compound; space group; system; method; remark; result; experiment
C2K2O6Zn; R-3m; -; HSE06; -; computed band gap 4.9 eV; -
BCu2GaS4; I-4; -; MACE-MPA-0+D3(BJ) (machine-learned potential); -; lowest optical phonon at the zone centre (negative if imaginary) 82.41 cm⁻¹; -
Ge4SSe3; Pm; -; LDA; doubtful: it includes the strain energy of another functional's geometry; formation energy -0.2 eV per atom; -
O2RbSc; R-3m; -; mBJ; -; computed band gap 4.8 eV; -
AgTlTe2; I-4m2; -; PBEsol; -; volume 28 Å³ per atom; volume = 29.23 Å³/atom (diffraction)
Ba3Cs2Sr3; R3m; +1% uniaxial strain along [0001]; PBE+D4; -; density of states within about 0.2 eV of the Fermi level 1.645 states/eV per atom; -
AlNiTi; P3m1; -; PBE; -; volume 14 Å³ per atom; -
O4SbTa; Cmmm; -; GW (G0W0@PBE); -; computed smallest direct gap 1.423 eV; O4SbTa (Pna21): band gap = 3.7 eV (powder, diffuse reflectance)
Ge2Ni3RuSi2; Pm; -; PBEsol; -; "density 7.728 g/cm³; mean distance to the nearest neighbour 2.332 Å; lattice constant a 5.487 Å; lattice constant b 3.102 Å; lattice constant c 6.041 Å; β of the conventional cell 90.07 °"; -
kesterite-type Cu2HgS4Sn; -; -; PET-OMat-S (machine-learned potential); -; volume 22 Å³ per atom; -
Ba2O6TiZr; Fm-3m; +1.5% biaxial strain in the (001) plane; PET-OMAD-S+D3(BJ) (machine-learned potential); -; volume 14 Å³ per atom; -
GeNiPt; Pm; -; SevenNet-0 (machine-learned potential); without LO-TO splitting; highest zone-center phonon frequency 273 cm⁻¹; -
Se5Te; C2; +1.2% biaxial strain in the (001) plane; HSE06@PBE; -; computed band gap 0.8 eV; -
Ge3MnTm2; C2/m; -; PBE; -; "lattice constant a 17.32 Å; lattice constant b 4.175 Å; lattice constant c 6.928 Å; β of the conventional cell 106.5 °"; -
PbPd4Zn; P-6m2; on the lattice of Ni4ZnPb; r2SCAN; -; computed band gap 0.0 eV; -
silver plumbite; C2/c; -; PBE; -; mean electron effective mass 0.58 electron masses; -
AsGaMo; I4mm; +1.6% biaxial strain in the (110) plane; PBE; -; "density of states within about 0.2 eV of the Fermi level 0.234 states/eV per atom; mean Fermi velocity 3.569 10⁵ m/s"; -
S3Se5Sn3Ti; P3m1; +1% biaxial strain in the (0001) plane; r2SCAN; -; hole mass (harmonic mean over directions) 0.816 m_e; -
YBi2O4Cl; P4/mmm; +1.5% uniaxial strain along [001]; PET-MAD-S 1.6 (machine-learned potential); -; volume 17 Å³ per atom; unstrained YBi2O4Cl (P4/mmm): volume = 16.46 Å³/atom (diffraction)
pyrargyrite silver thioantimonite; -; at 2 GPa; PBEsol; -; computed smallest direct gap 1.115 eV; -
SSe3Zr2; -; free-standing 2D crystal, on the lattice of Sn2SSe3; MS2; doubtful; electron affinity 5.2 eV; -
tetragonal hafnium oxide; -; -1.2% biaxial strain in the (100) plane; PBEsol; -; mean electron effective mass 0.77 electron masses; -
orthorhombic perovskite yttrium scandate; -; -; PBEsol; -; computed smallest direct gap 4.420 eV; -
Ge5Si4Sn; I-4; -; r2SCAN; -; "lattice constant a 8.929 Å; lattice constant c 5.655 Å; density 4.377 g/cm³; mean distance to the nearest neighbour 2.423 Å; shortest distance from Si to its first shell of neighbours 2.399 Å; longest distance from Si to its first shell of neighbours 2.421 Å"; -
CsKPdF6; F-43m; -; LDA; -; computed smallest direct gap 2.243 eV; -
MgZn; P63/mmc; +2% biaxial strain in the (0001) plane; CHGNet 0.3.0 (machine-learned potential); -; "energy relative to the unstrained cell 1.931 meV/atom; mean in-plane stress, positive in tension 0.841 GPa"; -
CeLaSe2Ta2; P4mm; -; PBE; -; "density 8.479 g/cm³; mean distance to the nearest neighbour 2.880 Å; lattice constant a 3.998 Å; lattice constant c 9.787 Å; mean distance from the Se site to its first shell of neighbours 2.920 Å"; -
CdMg4STe4; Imm2; -; MACE-MPA-0+D3(BJ) (machine-learned potential); -; volume 31 Å³ per atom; -
aluminum nitride; -; -2.4% biaxial strain in the (0001) plane; MEAM (force field); without LO-TO splitting; highest zone-center phonon frequency 849 cm⁻¹; AlN (F-43m): highest zone-centre phonon = 646 cm⁻¹ (film, infrared spectroscopic ellipsometry)
HfSi2O6; C222; -; r²SCAN+SOC; -; computed band gap 5.4 eV; -
ClCu2F; P4/mmm; -; r2SCAN; doubtful; volume 14 Å³ per atom; -
titanium ditelluride; -; free-standing 2D crystal, +2.4% biaxial strain in its plane; PBE; -; "density of states within about 0.2 eV of the Fermi level 0.437 states/eV per atom; energy relative to the unstrained cell 7.284 meV/atom; mean in-plane stress, positive in tension 1.243 N/m"; -